Calculated properties

When Al2PAs (Cm) is calculated with PBE0, the calculated minimum direct energy gap is 3.138 eV. When Ga2AlN3 (P63mc) is calculated with GGA-PBE, the calculated minimum direct energy gap is 2.506 eV. When Ga2AlN3 (alloy, P63mc) is measured, the band gap is 4.09 eV (film, photoluminescence peak). We ran PBEsol+D3 on Zn2InAl3O8 (Cm) and found that its calculated minimum direct energy gap is 2.155 eV. When SnSi7C8 (P3m1) (biaxially strained by -2.4% in the (0001) plane) is calculated with r²SCAN, the calculated minimum direct energy gap is 2.265 eV. When Ge3N4 (I-43d) is calculated with GGA-PBE, the calculated minimum direct energy gap is 1.534 eV. When LiTaTeO6 (Imma) is calculated with HSE06@PBE, the calculated minimum direct energy gap is 4.823 eV. When NaGaS2 (I4/mcm) is calculated with HSE06@PBE, the calculated minimum direct energy gap is 3.743 eV. When CdSnSiGeO7 (P1) (biaxially strained by -2% in the (001) plane) is calculated with GGA-PBE, the calculated minimum direct energy gap is 2.389 eV. When RbSrLaTeO6 (F-43m) (biaxially strained by +1.6% in the (111) plane) is calculated with HSE06@PBE (remark: doubtful: the cells may differ in a second way, such as a distortion that only some of them made, so their differences needn't come from the stated change), the calculated minimum direct energy gap is 4.750 eV. When HfZr2TiO8 (C222) (biaxially strained by +2.4% in the (001) plane) is calculated with PW91, the calculated minimum direct energy gap is 2.964 eV. We ran PBE0@PBE on Li2TaNbO6 (R-3) (biaxially strained by +2.4% in the (0001) plane) and found that its calculated minimum direct energy gap is 5.363 eV. We ran PBE0 on Mg4SnSiO8 (F-43m) and found that its calculated minimum direct energy gap is 5.711 eV.